According to r²SCAN+D3(BJ), LiBSe2 (space group I-42d) (at 3 GPa) (remark: without LO-TO splitting) has a highest zone-center phonon of 639 cm-1.

At the MACE-MPA-0 (machine-learned potential) level, orthorhombic SrGeSn₂O₆ (space group #44) shows a shear modulus (Hill average) of 47.98 GPa, a Young's modulus (Hill average) of 126.0 GPa, a Poisson's ratio (Hill average) of 0.313, a longitudinal speed of sound in a polycrystal of 5.483 km/s, a transverse speed of sound in a polycrystal of 2.858 km/s and an elastic Debye temperature of 395.4 K.

According to DFT-r2SCAN, Ba3SeO6 (space group R-3) has an electron effective mass of 0.61 m_e.

At the DFT (LDA) level, PtAu3 (space group C2/m) (-1.2% biaxial strain in the (001) plane) shows a density of states within about 0.2 eV of the Fermi level of 0.406 states/eV per atom and a mean Fermi velocity of 7.596 10⁵ m/s.

According to DFT-PBEsol, tetragonal TiNbSi₂As₂ (space group #99) has a volume of 15.6 Å³/atom.

According to MS-B86bl, trigonal In₂BP₂Sb (space group #156) (remark: doubtful) has a density of states within about 0.2 eV of the Fermi level of 0.160 states/eV per atom.

At the DFT-HSE06 level, Cs2Na2TiTe4 (space group C222) shows a calculated band gap of 2.25 eV.

According to DFT-HSE06, trigonal SnZr₃STe₇ (space group #156) has a density of states within about 0.4 eV of the Fermi level of 0.168 states/eV per atom.

At the DFT-PBEsol level, monoclinic Ba₂Sr₂AsSbCl₂ (space group #10) shows a lowest optical phonon at the zone centre (negative if imaginary) of -39.36 cm⁻¹.

According to TPSS, rhombohedral calcium lead fluoride CaPbF₆ (space group #148) has a volume of 12.9 Å³/atom.

At the r²SCAN+D3(BJ)-ATM level, Sr2PbO4-type Cd₂SnO₄ shows a formation energy of -1.58 eV/atom.

At the DFT-HSE06 level, In2GaN3 (space group I-4m2) (remark: doubtful: it includes the strain energy of another functional's geometry) shows a formation energy of -0.08 eV/atom.

At the r²SCAN+SOC level, TiSi5Mo2Ru4 (space group I4/mmm) shows a density of states within about 0.4 eV of the Fermi level of 0.478 states/eV per atom.

According to PET-MAD-S 1.6 (machine-learned potential), L12 Ni₃Sn (space group #221) (under biaxial strain of +3% in the (001) plane) has a volume of 12.9 Å³/atom. Experiment gives unstrained Ni3Sn (Pm-3m) a volume of 13.03 Å³/atom (diffraction).

According to DFT-r2SCAN, monoclinic LaLu₃N₂Se₂F₂ (space group #8) (under biaxial strain of +0.5% in the (010) plane) has an energy relative to the unstrained cell of 0.406 meV/atom and a mean in-plane stress, positive in tension of 0.680 GPa.

According to DFT-PBEsol, Sb3AlAs4 (space group P3m1) has a density of 4.723 g/cm³, a mean distance to the nearest neighbour of 2.603 Å, a lattice constant a of 3.913 Å and a mean distance from the Sb site to its 4 nearest neighbours of 2.903 Å.

According to DFT (LDA), WZ GaAs ([0001], [112̄0] shear strain component = +6.75%) has a lowest optical phonon at the zone centre (negative if imaginary) of 53.28 cm⁻¹.

At the revTPSS level, Sr2CaSSe2 (space group C2/c) (remark: doubtful) shows an electron effective mass of 0.39 m_e.

At the PET-OMat-S (machine-learned potential) level, monoclinic gallium bismuth sulfide GaBiS₂ (space group #13) shows a bulk modulus of 65 GPa.

According to SevenNet-0+D3(BJ) (machine-learned potential), trigonal Be₃ZnS₃Se (space group #156) has a volume of 16.0 Å³/atom.

According to BLYP, LiGaSTe (space group Cc) has a volume of 26.6 Å³/atom.

At the PET-OMat-S (machine-learned potential) level, monoclinic GeSi₂C₃ (space group #8) (under biaxial strain of +2% in the (001) plane) shows a volume of 11.8 Å³/atom.

According to DFT-r2SCAN, orthorhombic Rh₂In₃Sn intermetallic (space group #42) has a bulk modulus of 102 GPa.

At the SG4 level, tetragonal calcium rhodium aluminum silicide CaRhAl₄Si₂ (space group #123) shows a density of states within about 0.2 eV of the Fermi level of 0.197 states/eV per atom.

According to HSEsol, SrAuSi (space group P-6m2) has a bulk modulus of 69 GPa.

According to PBEsol+SOC, tetragonal Sm₂ZnGa intermetallic (space group #123) has a magnetic moment of 2.95 μB/atom.

At the DFT-r2SCAN level, triclinic BeZnPb₂Sb₂As₂ (space group #1) shows a density of 6.562 g/cm³, a mean distance to the nearest neighbour of 2.463 Å, a lattice constant a of 6.047 Å, a lattice constant b of 6.056 Å, a lattice constant c of 7.426 Å and a mean distance from Sb to its 4 nearest neighbours of 2.734 Å.

According to GW (G0W0@HSE06), Mg3STe2 (space group Imm2) has a calculated smallest direct gap of 3.795 eV.

At the DFT-r2SCAN level, cubic aluminum niobium oxide AlNbO₄ (space group #216) (pressure: 4 GPa) shows a lowest optical phonon at the zone centre (negative if imaginary) of -106.0 cm⁻¹, a mean electronic relative permittivity of 2.225, a long-wavelength refractive index (mean over directions) of 1.492 and a birefringence (extraordinary less ordinary index) of 0.000.

At the DFT-PBEsol level, Zn2SiGeN4 (space group Pc) shows a longitudinal speed of sound in a polycrystal of 7.808 km/s, a transverse speed of sound in a polycrystal of 4.410 km/s and an elastic Debye temperature of 661.2 K.

According to PET-OMat-S+D3(BJ) (machine-learned potential), tetragonal silver aluminum tin telluride AgAlSnTe₄ (space group #82) has a shear modulus (Hill average) of 13.36 GPa, a Young's modulus (Hill average) of 34.78 GPa, an elastic constant C11 of 40.48 GPa, an elastic constant C12 of 19.71 GPa, an elastic constant C13 of 26.19 GPa and an elastic constant C33 of 37.52 GPa.

At the DFT-HSE06 level, orthorhombic Ti₅Pb intermetallic (space group #65) shows a formation energy of -0.07 eV/atom.